First-principles data

Q: What does PET-MAD-S 1.6 (machine-learned potential) give for Mn2FeNi in P4/mmm?
A: The volume is 10.3 Å³/atom.

Task: estimate the DFT (PBEsol) result for AsRuO3 in R3m, rhombohedral ((0001) biaxial strain, ε = -0.8%).
Answer: volume 12.7 Å³/atom

Task: estimate the PET-OMat-S (machine-learned potential) result for CuAu3 in Pm-3m.
Answer: bulk modulus 138 GPa

Task: estimate the HSEsol result for a nanosheet of germanium selenide (GeSe) (under an in-plane biaxial strain of -1%).
Answer: ionization potential 4.29 eV

Task: estimate the DFT (PBE) result for TaTiO4 in Cmmm, orthorhombic.
Answer: density of states within about 0.2 eV of the Fermi level 0.524 states/eV per atom, spin polarisation near the Fermi level 58.06 % and largest spin moment on one atom 0.504 μB

Q: What does PBE+D3(BJ) give for Ga6AlN3As4 in R3m, rhombohedral ((0001) biaxial strain, ε = +1%)?
A: The volume is 18.1 Å³/atom.

Task: estimate the DFT (PBE) result for Ga5P4As in R3m, rhombohedral (under +1.5% shear between [0001] and [1-100]).
Answer: calculated smallest direct gap 1.086 eV
Measurements on GaP0.8As0.2 (alloy, F-43m) find a smallest direct gap of 2.44 eV (polycrystal, 1e+17 carriers per cm³, 300 K, electroreflectance).

Q: What does DFT (PBEsol) give for Ba3ZrTi2O9 in Cmm2 (+1.6% biaxial strain in the (100) plane)?
A: The calculated band gap is 2.07 eV.

Q: What does r2SCAN meta-GGA give for lithium manganese(III) oxide (LiMnO2) in P-1, triclinic?
A: The magnetic moment is 0.00 μB/atom.

Task: estimate the rev-vdW-DF2 result for Zn3PbO4 in R3m, rhombohedral.
Answer: density 7.118 g/cm³, mean distance to the nearest neighbour 2.044 Å, lattice constant a 3.335 Å, lattice constant c 33.94 Å and mean distance from the Zn site to its first shell of neighbours 2.011 Å

Q: What does DFT (PBE) give for rock-salt titanium nitride ((110) biaxial strain, ε = +3%)?
A: The density of states within about 0.2 eV of the Fermi level is 0.454 states/eV per atom, the mean Fermi velocity is 6.576 10⁵ m/s, the energy relative to the unstrained cell is 28.65 meV/atom and the mean in-plane stress, positive in tension is 15.45 GPa.

Q: What does DFT (PBEsol) give for CdSiP2 in I-42d (on the lattice of CdSiAs2) (remark: without LO-TO splitting)?
A: The highest zone-center phonon is 399 cm-1.

Q: What does DFT (PBE) give for HfTi3N4 in Cmmm, orthorhombic (under +0.75% shear between [100] and [010])?
A: The calculated band gap is 0.00 eV.

Q: What does DFT (PBEsol) give for HfTiNbN3 in P-3m1, trigonal (P-3m1 site ordering, fraction of unlike pairs = 0%)?
A: The formation energy is -1.70 eV/atom.

Q: What does PBE+D3(BJ) give for SbVSe4 in P-6m2 (+2% biaxial strain in the (11-20) plane)?
A: The magnetic moment is 0.16 μB/atom.

Q: What does PBE+D3(BJ) give for VW2NbS8 in Pmm2, orthorhombic ((010) biaxial strain, ε = +1.6%)?
A: The lattice constant a is 3.242 Å, the lattice constant b is 11.89 Å, the lattice constant c is 5.608 Å, the density is 5.898 g/cm³, the mean distance to the nearest neighbour is 2.406 Å and the shortest distance from S to its first shell of neighbours is 2.375 Å.

Q: What does DFT (PBEsol) give for cubic SrZrO3 in Pm-3m (+2% biaxial strain in the (111) plane)?
A: The volume is 14.4 Å³/atom.
Experiment gives unstrained SrZrO3 (Pnma) a volume of 13.79 Å³/atom (diffraction).

Q: What does rigid-ion Morse (force field) give for t-zirconia ((110) biaxial strain, ε = -3%) (remark: doubtful)?
A: The energy relative to the unstrained cell is 49.51 meV/atom and the mean in-plane stress, positive in tension is -25.26 GPa.

Q: What does rev-vdW-DF2 give for WSeTe in Amm2?
A: The density is 9.429 g/cm³ and the mean distance to the nearest neighbour is 2.644 Å.

Q: What does DFT (PBE) give for Sr2HfTiO6 in C2/m, monoclinic (remark: doubtful)?
A: The electron effective mass is 0.77 m_e.

Q: What does DFT (PBE) give for InGaO3 in R-3, rhombohedral ((0001) biaxial strain, ε = -1.2%)?
A: The electron effective mass is 0.19 m_e.

Task: estimate the DFT (PBE) result for platinum silicide (PtSi) in P63/mmc, hexagonal.
Answer: density of states within about 0.2 eV of the Fermi level 0.346 states/eV per atom and mean Fermi velocity 9.009 10⁵ m/s

Q: What does r2SCANh give for dicopper tin trisulfide (Cu2SnS3) in Cc, monoclinic ((001) biaxial strain, ε = -2%)?
A: The calculated smallest direct gap is 0.495 eV.

Q: What does DFT-LDA give for Sr2HfNbO6 in P4/mmm (+0.75% uniaxial strain along [110])?
A: The lattice constant a is 5.712 Å, the lattice constant c is 4.020 Å, the density is 6.870 g/cm³, the mean distance to the nearest neighbour is 2.169 Å, the shortest distance from Sr to its first shell of neighbours is 2.843 Å and the longest distance from Sr to its first shell of neighbours is 2.856 Å.

Task: estimate the DFT (PBEsol) result for Pt4As7Sb in R3, rhombohedral.
Answer: volume 18.4 Å³/atom

Q: What does optB88-vdW give for CuBiH4 in Cmmm, orthorhombic (external pressure of 2 GPa)?
A: The volume is 11.1 Å³/atom.

Q: What does r2SCAN meta-GGA give for Ba2RuTaO6 in P4/mmm?
A: The magnetic moment is 0.11 μB/atom.

Q: What does DFT (PBE) give for Ni2CuSn in Ama2, orthorhombic ((001) biaxial strain, ε = +2.4%)?
A: The density of states within about 0.2 eV of the Fermi level is 0.614 states/eV per atom.

Task: estimate the PBE+U result for CsRb2MnF7 in P4/mbm.
Answer: lattice constant a 8.347 Å and lattice constant c 6.033 Å

Q: What does DFT (PBEsol) give for InGa3Al2N6 in Cm, monoclinic?
A: The shortest distance from Ga to its first shell of neighbours is 1.916 Å and the longest distance from Ga to its first shell of neighbours is 1.982 Å.

Task: estimate the GFN1-xTB (tight binding) result for ZrSSe in P3m1, trigonal (remark: doubtful: it relaxed to a cell whose proportions differ from the given one's by over 8%).
Answer: volume 23.0 Å³/atom

Q: What does DFT (PBE) give for MoCr3O8 in P2/m, monoclinic (uniaxially strained by -2.4% along [001])?
A: The magnetic moment is 0.59 μB/atom.